Computed values

* rock-salt ZrN (Fm-3m), -1.5% biaxial strain in the (001) plane: WC (remark: without LO-TO splitting) highest Γ-point phonon frequency 545 cm⁻¹
* rhombohedral Al₃Ag (R-3m, No. 166): PET-OMAD-S (machine-learned potential) K0 88 GPa
* LiZnP (F-43m): GW (G0W0@PBE) calculated band-gap energy 1.79 eV; vs measured: band gap = 2.04 eV (optical measurement at room temperature)
* hexagonal InCuAg₂ (P-6m2, No. 187): DFT-PBEsol calculated band-gap energy 0.00 eV
* chalcopyrite InAgS₂ (I-42d, No. 122): PET-OMAD-S (machine-learned potential) C44 22.41 GPa, polycrystalline Poisson's ratio ν (Hill average) 0.383, vL (polycrystal) 4.036 km s⁻¹, isotropic aggregate VS 1.758 km s⁻¹, Debye temperature (elastic) 205.2 K; vs measured: Debye temperature = 201 K (chalcopyrite)
* cubic InAgAu (F-43m, No. 216): DFT-PBE formation energy -0.02 eV per atom
* tetragonal AgMo (P4/nmm, No. 129), cell parameters taken from ZrAg: DFT-PBEsol average distance from each atom to its closest neighbor 2.808 Å, mean Mo-site bond distance (CN = 14) 3.092 Å
* rhombohedral NaNSe₃ (R-3c, No. 167): DFT-PBEsol frequency of the lowest Γ-point optical mode (negative values denote imaginary frequencies) -76.82 cm⁻¹
* cubic ReTi (Pm-3m, No. 221): PET-OMAD-S (machine-learned potential) vL (polycrystal) 4.892 km s⁻¹, isotropic aggregate VS 2.335 km s⁻¹, Debye temperature (elastic) 319.5 K
* NiCuAl (P3m1): DFT-PBEsol Debye temperature (elastic) 427.9 K
* AuIn2 (Fm-3m), +2% biaxial strain in the (111) plane: RPBE (remark: doubtful) energy relative to the unstrained structure 5.288 meV/atom
* tetragonal Au₂Lu (I4/mmm, No. 139): DFT-r2SCAN mean density of states in a window of roughly ±0.2 eV centred on EF 0.304 states/eV per atom, average Fermi velocity 7.376 10⁵ m/s
* rock-salt BaS (Fm-3m, No. 225): GW (G0W0@PBE) calculated lowest direct band-gap energy E_dir 3.589 eV; vs measured: smallest direct gap = 3.94 eV (NaCl structure, 2 K, at X)
* K3AuO (Pm-3m), at 1.5 GPa: MACE-MPA-0 (machine-learned potential) volume 27.4 Å³ per atom; vs measured: K3AuO (Pm-3m) at ambient pressure: volume = 28.78 Å³/atom (diffraction)
* cubic Li₄ClF₃ (Pm-3m, No. 221): PET-OMAD-S (machine-learned potential) (remark: doubtful: the cell and its end members may not have kept one structure) E_mix (ref. LiCl and LiF, both Fm-3m) 159.8 meV/atom
* tetragonal Al₄CuPt (I422, No. 97): RPBE (remark: doubtful) mean density of states in a window of roughly ±0.2 eV centred on EF 0.397 states/eV per atom